First-principles data

Compound, Space group, Case, Functional, Remark, Result, experiment
rocksaline WMgN2, -, "biaxially strained by +2% in the (0001) plane, cell otherwise fixed", MN12-L, -, average electron effective mass 0.45 m0, -
Gd6GeTe3Se2, C2/m, -, PBEsol, not the ground state, lowest zone-center optical phonon frequency (negative if imaginary) 60.98 cm^-1, -
In6AsP5, P31m, -, r²SCANh, -, calculated minimum direct band gap 1.455 eV, -
Ga7As3Sb4, R3, -, PET-MAD-S 1.6 (machine-learned potential), -, lowest zone-center optical phonon frequency (negative if imaginary) 70.70 cm^-1, -
CuAlF6 (copper aluminum fluoride), P-3, (0001) plane strained biaxially by -2.4%, r²SCAN, doubtful, maximum site-projected spin moment 1.126 μ_B, -
BaSrMgGa2P4, Cm, -, SevenNet-l3i5 (machine-learned potential), without LO-TO splitting, highest optical phonon frequency at Γ 311 cm^-1, -
CdZn2Se3 (cadmium zinc selenide), P3m1, -, PBEsol, without LO-TO splitting, highest optical phonon frequency at Γ 227 cm^-1, -
CoPd5, R32, -, OFR2, -, average DOS within approximately ±0.2 eV of the Fermi level 1.252 states/eV per atom; near-EF spin polarization -53.27 %; maximum site-projected spin moment 2.253 μ_B, -
Ag-In-Sn compound Ag3In2Sn3, R-3m, -, LDA, -, average DOS within approximately ±0.2 eV of the Fermi level 0.323 states/eV per atom, -
ordered Cs1.5Rb0.5Se, P-4m2, -, PBEsol, -, calculated energy band gap 1.75 eV, -
Nb-Ni-Zn compound NbNi2Zn3, P4/mmm, -, r²SCAN-L, -, average DOS within approximately ±0.2 eV of the Fermi level 0.519 states/eV per atom, -
UGe3, Pm-3m, -, LDA, -, calculated energy band gap 0.00 eV, "band gap = 0 eV (a metal, no gap)"
C46H26Br6N8O12, P-1, 1.5 GPa, rVV10, -, calculated energy band gap 1.22 eV, -
LiLa2FeO6 (lithium lanthanum iron oxide), R-3, -, MVS, not the ground state, net magnetization 0.30 μ_B/atom, -
SrCd4Ge3 (strontium cadmium germanide), P4/mmm, -, HSE12s+SOC, -, mean atomic volume 23.9 Å³ per atom, -
Pb3ZrTi2O9 (lead zirconium titanium oxide), Pm, +1.6% [001] uniaxial strain, PBEsol, -, mean atomic volume 13.3 Å³ per atom, -
VO2(R), -, -1.5% [110] uniaxial strain, BEEF-vdW, -, average DOS within approximately ±0.2 eV of the Fermi level 0.516 states/eV per atom; near-EF spin polarization 99.36 %; maximum site-projected spin moment 1.076 μ_B, -
W-Ni compound WNi3, P63/mmc, -, PBEsol, doubtful: two programs disagree under PBEsol, optical constant n at 589 nm 5.186, -
Co2Ni9As (cobalt nickel arsenide), P4/mmm, (001) plane strained biaxially by -2.4%, PBEsol+SOC, -, net magnetization 0.64 μ_B/atom, -
LiLaNiSi (lithium lanthanum nickel silicide), F-43m, -, r²SCAN, -, density ρ 5.661 g/cm^3; mean distance to the closest neighbouring atom 2.809 Å; cell parameter a 6.487 Å; mean La-site bond distance (CN = 8) 2.809 Å, -
MgRuCo2C (magnesium ruthenium cobalt carbide), P4/mmm, -, PBEsol, -, net magnetization 0.36 μ_B/atom, -
C2I4O2Pt2, C2/c, (001) plane strained biaxially by -1.5%, r²SCAN+D3(BJ), -, calculated energy band gap 1.83 eV, -
AgCu2GaS4 (silver copper gallium sulfide), Pmn21, -3% [001] uniaxial strain, PET-OMAD-S (machine-learned potential), -, mean atomic volume 18.6 Å³ per atom, -
Fe-Pt-Mg compound FePt3Mg2, P4/mmm, -, HSE06, -, mean atomic volume 15.2 Å³ per atom, -
Zr3Co4Si4 (zirconium cobalt silicide), Immm, (001) plane strained biaxially by -0.8%, r²SCAN, -, cell parameter a 3.742 Å; b lattice parameter 6.374 Å; lattice constant c 12.72 Å; density ρ 6.807 g/cm^3; mean distance to the closest neighbouring atom 2.432 Å; shortest Si–neighbor distance in the first coordination shell 2.318 Å, -
TaSn2S2Se4, P3m1, -, rev-vdW-DF2, -, calculated energy band gap 0.00 eV, -
Nb-W-Al compound Nb2WAl, P4/mmm, -, PET-MAD-S 1.6 (machine-learned potential), -, lowest zone-center optical phonon frequency (negative if imaginary) 127.4 cm^-1, -
Ag4CuAuV2Te8, I-4m2, -, LAK, doubtful: it includes the strain energy of another functional's geometry, ΔEf -0.22 eV atom⁻¹, -
Co-Pt-Cu compound CoPt2Cu3, Pmmm, (001) plane strained biaxially by +1%, r²SCAN, -, average DOS within approximately ±0.2 eV of the Fermi level 0.490 states/eV per atom; near-EF spin polarization -34.71 %; maximum site-projected spin moment 2.202 μ_B; orbital magnetic moment of the most magnetic element 0.055 μ_B; strain energy Es 2.476 meV per atom; mean in-plane stress σ∥ (positive = tensile) 3.087 GPa, -
HfCo2Sn, Pm-3m, -, PBEsol, doubtful, average DOS within approximately ±0.4 eV of the Fermi level 0.746 states/eV per atom, -
Cu-Pt-Ag compound CuPt4Ag3, P3m1, -, MACE-MPA-0 (machine-learned potential), without LO-TO splitting, highest optical phonon frequency at Γ 199 cm^-1, -
Zn3SiS2F6, P-3m1, -, SevenNet-l3i5+D3(BJ) (machine-learned potential), -, ΔEf -1.95 eV atom⁻¹, -